DFT results

- perovskite GaYO3: LDA (remark: doubtful: it includes the strain energy of another functional's geometry) heat of formation -3.15 eV per atom
- LaScLu2S6 in Pmn21: GGA-PBEsol heat of formation -2.04 eV per atom
- SnMgSr in Pnma: r²SCAN heat of formation -0.67 eV per atom
- Sc2Pd2Ag in P4/mbm: r²SCAN heat of formation -0.72 eV per atom
- CsCl-type ZnSc: MACE-MPA-0 (machine-learned potential) heat of formation -0.38 eV per atom [expt.: formation enthalpy -83 kJ/mol (298 K, high-temperature direct synthesis calorimetry)]
- Bi7SbS12 in Pm: rev-vdW-DF2 heat of formation -0.48 eV per atom
- NiIrO4 in I4_1md: GGA-PBEsol heat of formation -0.85 eV per atom
- YGa4 in Imma: rMS-RPBEl (remark: doubtful: it includes the strain energy of another functional's geometry) heat of formation -0.47 eV per atom
- Zn2Pt4MgGe in P4/mmm: SCAN+rVV10 (remark: doubtful: it includes the strain energy of another functional's geometry) heat of formation -0.66 eV per atom
- CuScBaTe2Se in Cmc2_1: GGA-PBEsol heat of formation -1.27 eV per atom
- Na4BaAs2 in R-3m: HSE06 heat of formation -0.69 eV per atom
- PtRh2Ru in P4mm: GGA-PBEsol heat of formation 0.00 eV per atom